[r2SCAN+rVV10] trigonal La₂GeI₂ (space group P-3m1, #164): volume per atom = 37.7 A^3/atom; vs lab value: volume = 37.29 Å³/atom (diffraction)
[r2SCAN] triclinic Ba₂SrNbO₆H (space group P1, #1): magnetic moment per atom = 0.00 Bohr magnetons per atom
[r2SCAN] ZrIn2 (space group I41/amd): magnetic moment per atom = 0.00 Bohr magnetons per atom
[HSE06] ilmenite-type VCuO₃ (space group R-3, #148): calculated minimum vertical gap between the valence and conduction bands = 1.48 eV
[optB86b-vdW] monoclinic Ge₄H₄Se (space group Pm, #6): theoretical density = 3.52 g/cm^3
[r2SCAN] orthorhombic ordered Na₀.₅Li₀.₅Pd (space group Imm2, #44): volume per atom = 15.5 A^3/atom
[r2SCAN+rVV10] tetragonal Lu₂CaSe₄ (space group I4₁/amd, #141): formation enthalpy = -2.10 eV per atom
[r2SCAN+rVV10] NaCl-type ZrP: magnetic moment per atom = 0.00 Bohr magnetons per atom
[r2SCAN] iridarsenite (IrAs2) (space group P21/c): magnetic moment per atom = 0.00 Bohr magnetons per atom
[an independent-particle absorption spectrum (r2SCAN+D4, shifted to HSE06's gap)] monoclinic Ti₂HfSe₂S₄ (space group Cm, #8) (remark: by direct transitions alone, 0.22 eV above the indirect gap): absorption onset (α = 1 μm⁻¹) = 0.86 eV
[PBEsol] orthorhombic AlYSi (space group Cmcm, #63): thermal pressure coefficient at 300 K (PBEsol) = 3.05 MPa/K
[PBEsol] CaBeGa (space group P-6m2): theoretical density = 3.51 g/cm^3, density of states at the Fermi level = 0.45 per eV per atom
[r2SCAN, Reuss's bound at 300 K] RbNbMoO6 (space group P41): r2SCAN Reuss-averaged bulk modulus at 300 K = 70.8 GPa
[r2SCAN+rVV10] tetragonal Li₄NH (space group I4₁/a, #88): theoretical density = 1.25 g/cm^3, energy relative to competing phases = -4 meV/atom, atomization energy per atom = 2.74 eV per atom
[r2SCAN+rVV10] cubic CoNaCs₂Cl₆ (space group Fm-3m, #225): formation enthalpy = -1.78 eV per atom
[r2SCAN] tetragonal Ga₅ZnZr₂ (space group I4/mmm, #139): r2SCAN square-wire resistivity ρ (w = 8 nm, T = 300 K) = 28.0 μΩ-cm
[r2SCAN+rVV10] RbGa7 (space group R-3m): spin polarization of the current (negative for minority spin) = 0.0 %, RMS Fermi velocity vF,rms = 4.66 10⁵ m/s, lowest Drude plasma frequency in any crystal direction = 0.81 eV, ρλ product = 48.9 10⁻¹⁶ Ω m², ρ0λ along the optimal transport axis = 34.8 10⁻¹⁶ Ω m², (ρλ)_max (worst axis) = 252.7 10⁻¹⁶ Ω m²
[r2SCAN] cubic Cu₄MgY (space group F-43m, #216): volume-normalized absorption cross-section of a small spherical particle in water, averaged over λ = 700–1350 nm = 3.6 μm² per μm³, volume-normalized absorption cross-section of a small spherical particle in water, averaged over λ = 400–700 nm = 21.7 μm² per μm³
[r2SCAN] LiPtZnSb (space group F-43m): theoretical density = 9.67 g/cm^3, atomization energy per atom = 3.11 eV per atom, density of states at the Fermi level = 0.258 per eV per atom
[r2SCAN] hexagonal BaS (space group P6₃/mmc, #194): volume per atom = 33.0 A^3/atom; vs lab value: BaS (Fm-3m): volume = 32.58 Å³/atom (diffraction)
[r2SCAN, calibrated] monoclinic SnCs₂H₂Cl₄ (space group C2/m, #12), element: Sn: ¹¹⁹Sn Mössbauer isomer shift = 1.38 mm/s
[strained cells' levels (r2SCAN, without spin-orbit coupling)] orthorhombic SnICl (space group Pnma, #62), temperature: 300, bands: hse06, carriers: holes, doping: 19: deformation potential constant for holes = 1.7 eV
[r2SCAN] CsAuF4 (space group I-4m2): volume per atom = 27.6 A^3/atom
[PBEsol] hexagonal Ti₂Zr (space group P6/mmm, #191): formation enthalpy = 0.04 eV per atom